## CNi6Si2 [P-62m, #189]
PET-OMat-S (machine-learned potential) results
wavenumber of the lowest-lying optical phonon at the Brillouin zone centre (negative if imaginary): 142.2 cm^-1

## BRbSe3 [P2_1/c, #14]
PET-OMAD-S (machine-learned potential) results
mean atomic volume: 26.5 Å^3/atom
experiment: volume = 26.77 Å³/atom (diffraction)

## marcasite-type FeP2, +4.5% biaxial strain parallel to (001), zero out-of-plane strain
DFT (PBEsol) results
wavenumber of the lowest-lying optical phonon at the Brillouin zone centre (negative if imaginary): 195.3 cm^-1

## CNb [F-43m, #216]
DFT-LDA results
bulk elastic modulus: 230 GPa
experiment: CNb (Fm-3m): bulk modulus = 320 GPa (298 K, isothermal)

## CuSbSr [P6_3/mmc, #194], uniaxial strain ∥ [0001]: +1%
revPBE results
mean atomic volume: 27.7 Å^3/atom

## Ta2NbN3 [P3]
RPBE results
remark: doubtful: the average over energy may be far from the value at the Fermi level itself, and can even change the other way
DOS near E_F (about ±0.4 eV): 0.122 states/eV per atom

## Al2PSb [P-4m2], +1.2% uniaxial strain along [100]
GW (G₀W₀@PBE) results
calculated direct band gap: 1.170 eV

## CO2 [P3_121, #152], 5 GPa
DFT (PBE) results
cell length a: 4.028 Å
unit-cell parameter c: 4.594 Å
volumetric mass density: 3.397 g/cm³
average nearest-neighbour interatomic distance: 1.396 Å
average C-site bond length (4 nearest neighbors): 1.399 Å
experiment: CO2 (solid, Pa-3) at ambient pressure: density = 1.565 g/cm³ (193 K)

## O4TaTl [Cmc2_1, #36]
DFT (PBE) results
maximum first-shell Tl–neighbour separation r_max: 2.507 Å

## Pt3GeSi [Cmcm], -2% biaxial strain in the (001) plane
DFT (r2SCAN) results
cell length a: 3.200 Å
b lattice parameter: 12.06 Å
unit-cell parameter c: 7.916 Å
volumetric mass density: 14.91 g/cm³
average nearest-neighbour interatomic distance: 2.503 Å
distance from germanium to the closest atom in its first coordination shell: 2.529 Å

## cubic perovskite CaO3Sn
MS2 results
remark: doubtful
hole effective mass (harmonic mean over directions): 1.036 m_0

## Hf2O6PbSr [Pmm2, #25], using the BaPbHf2O6 cell parameters
PBE0@PBE results
calculated E_g: 5.50 eV

## CdHgS3Zn [P3m1, #156], -1.2% biaxial strain parallel to (0001)
DFT (PBEsol) results
remark: without LO-TO splitting
ω_max(Γ): 328 cm^-1

## InN3Y2 [C2/c, #15]
PET-OMat-S (machine-learned potential) results
formation energy per atom: -1.10 eV/atom

## Co6TaTi [P4/mmm, #123]
SevenNet-l3i5 (machine-learned potential) results
remark: without LO-TO splitting
ω_max(Γ): 257 cm^-1

## ordered Mg0.5Zn0.5O [P3m1, #156]
DFT-LDA results
formation energy per atom: -2.19 eV/atom